r2SCAN run on Li2AgB in No. 156 finished: density = 3.92 g/cm^3, Fermi-level density of states = 0.222 per eV per atom
r2SCAN run on Ga2S3 in Cm finished: enthalpy of formation = -0.79 eV/atom; vs observed: Ga2S3 (Cc): formation enthalpy -516 kJ/mol (298 K, thermochemical tables)
HSE06 run on GeP2 in I-42m finished: computed band gap = 1.89 eV
r2SCAN run on LaRhSbO in No. 129 finished: density = 7.81 g/cm^3, energy above the convex hull of competing phases = -35 meV atom⁻¹, atomisation energy per atom = 5.74 eV/atom, Fermi-level density of states = 0.52 per eV per atom
anisotropic Eliashberg theory in PBEsol run on ThRhSi3 in No. 107 finished: T_c obtained by solving the anisotropic Eliashberg equations = 0.3 K; vs observed: superconducting temperature 1.76 K (tI10)
PBEsol run on Bi2CdS4 in No. 227 finished: atomic volume = 26.4 Å3/atom
r2SCAN, for the best-conducting or the mean polarisation run on CaMgPd in No. 189, wavelength: 633, thickness: 10 finished: energy ħω_pl of the lowest plasma resonance (highest-conductivity or mean polarisation) = 8.82 eV
HSE06 run on LiHgB3O6 in No. 4 finished: total magnetic moment per atom = 0.00 μB/atom